DFT results

At the r²SCAN level, Ba₂Pt₄GeSb₃ in P-4m2 shows a cell parameter a of 4.711 Å, a cell parameter along the c axis of 10.57 Å, a mass per unit volume of 10.57 g/cm³, a mean distance to the closest neighbouring atom of 2.846 Å, a shortest bond length from Pt to its first coordination sphere of 2.646 Å and a longest Pt–neighbour distance in the first coordination sphere of 2.745 Å.

According to r²SCAN, Cr3Mn4 in I4/mmm has a cell parameter a of 2.784 Å, a cell parameter along the c axis of 19.58 Å, a mass per unit volume of 8.225 g/cm³ and a mean distance to the closest neighbouring atom of 2.375 Å.

According to r²SCAN, Co2Cu3NiAl6 in Pm has a cell parameter a of 6.497 Å, a unit cell dimension b of 2.856 Å, a cell parameter along the c axis of 8.231 Å, a mass per unit volume of 6.051 g/cm³, a mean distance to the closest neighbouring atom of 2.471 Å and a conventional unit-cell parameter β of 108.1 deg.

According to HSE06, CuPN₂ in I-42d (-1.6% [001] uniaxial strain) has a cell parameter a of 4.511 Å, a cell parameter along the c axis of 7.500 Å, a mass per unit volume of 5.332 g/cm³, a mean distance to the closest neighbouring atom of 1.756 Å, a shortest bond length from N to its first coordination sphere of 1.635 Å and a longest N–neighbour distance in the first coordination sphere of 1.635 Å. Experiment gives unstrained CuPN2 (I-42d) a = 4.503, c = 7.616 Å (powder X-ray diffraction).

At the HSE06 level, Sc4TeSe5 in C2 (+3.6% uniaxial strain along [100]) shows a cell parameter a of 12.28 Å, a unit cell dimension b of 6.764 Å, a cell parameter along the c axis of 7.501 Å, a mass per unit volume of 4.561 g/cm³, a mean distance to the closest neighbouring atom of 2.699 Å and a shortest bond length from Te to its first coordination sphere of 2.871 Å.

According to r²SCAN, Ni₄In₃Sn₂Sb in P3m1 (-2.4% biaxial strain parallel to (0001)) has a cell parameter a of 4.010 Å, a cell parameter along the c axis of 13.09 Å, a mass per unit volume of 8.550 g/cm³, a mean distance to the closest neighbouring atom of 2.549 Å, a shortest bond length from Sb to its first coordination sphere of 2.609 Å and a longest Sb–neighbour distance in the first coordination sphere of 2.637 Å.

At the r²SCAN level, Al₂B₃N₃P₂ in I-4m2 shows a cell parameter a of 2.896 Å, a cell parameter along the c axis of 23.51 Å, a mass per unit volume of 3.206 g/cm³ and a mean distance to the closest neighbouring atom of 1.776 Å.

According to GGA-PBEsol, PuSe₂ in P4/nmm (+1.5% biaxial strain parallel to (001)) has a cell parameter a of 4.100 Å, a cell parameter along the c axis of 7.986 Å, a mass per unit volume of 9.944 g/cm³, a mean distance to the closest neighbouring atom of 2.912 Å, a shortest bond length from Se to its first coordination sphere of 2.899 Å and a longest Se–neighbour distance in the first coordination sphere of 3.010 Å.

According to r2SCAN+D3(BJ), GaAl₄B₃N₈ in P3m1 has a cell parameter a of 2.940 Å, a cell parameter along the c axis of 28.00 Å, a mass per unit volume of 2.552 g/cm³ and a mean distance to the closest neighbouring atom of 1.699 Å.

According to HSE06, Na2ThP2 in P-3m1 has a cell parameter a of 4.366 Å, a cell parameter along the c axis of 7.401 Å, a mass per unit volume of 4.621 g/cm³ and a mean distance to the closest neighbouring atom of 2.851 Å.

According to HSE06+D3, LaH2Br in R-3m has a cell parameter a of 4.021 Å, a cell parameter along the c axis of 32.06 Å, a mass per unit volume of 4.900 g/cm³, a mean distance to the closest neighbouring atom of 2.523 Å, a shortest bond length from H to its first coordination sphere of 2.333 Å and a longest H–neighbour distance in the first coordination sphere of 2.688 Å.

According to HSE06+D3, CH₃Cl₃Sn in Pnma (1 GPa) has a cell parameter a of 6.186 Å, a unit cell dimension b of 9.487 Å, a cell parameter along the c axis of 10.23 Å, a mass per unit volume of 2.655 g/cm³, a mean distance to the closest neighbouring atom of 1.677 Å and a shortest bond length from H to its first coordination sphere of 1.086 Å. Measurements on CH3Cl3Sn (Pnma) find a = 6.411, b = 9.564, c = 10.637 Å (293 K, diffraction, on the paper's own axes).

According to r²SCAN, SrYFe2O5 in P4/mmm has a cell parameter a of 3.879 Å, a cell parameter along the c axis of 7.321 Å, a mass per unit volume of 5.551 g/cm³ and a mean distance to the closest neighbouring atom of 2.097 Å.

According to HSE06, SnB₂VO₆ in R-3 (-0.8% [0001] uniaxial strain) has a cell parameter a of 4.875 Å, a cell parameter along the c axis of 15.88 Å, a mass per unit volume of 4.379 g/cm³, a mean distance to the closest neighbouring atom of 1.543 Å, a shortest bond length from V to its first coordination sphere of 1.923 Å and a longest V–neighbour distance in the first coordination sphere of 1.923 Å.

At the r2SCAN+rVV10 level, Bi₂SbTe₃ in P-3m1 shows a cell parameter a of 4.391 Å, a cell parameter along the c axis of 24.66 Å, a mass per unit volume of 7.439 g/cm³ and a mean distance to the closest neighbouring atom of 3.076 Å.

At the GGA-PBEsol level, HfTa₂NiSi₄ in Pmm2 (3 GPa) shows a cell parameter a of 3.724 Å, a unit cell dimension b of 6.657 Å, a cell parameter along the c axis of 4.715 Å, a mass per unit volume of 10.11 g/cm³, a mean distance to the closest neighbouring atom of 2.446 Å and an average of the 10 shortest interatomic distances from the Hf site of 2.865 Å.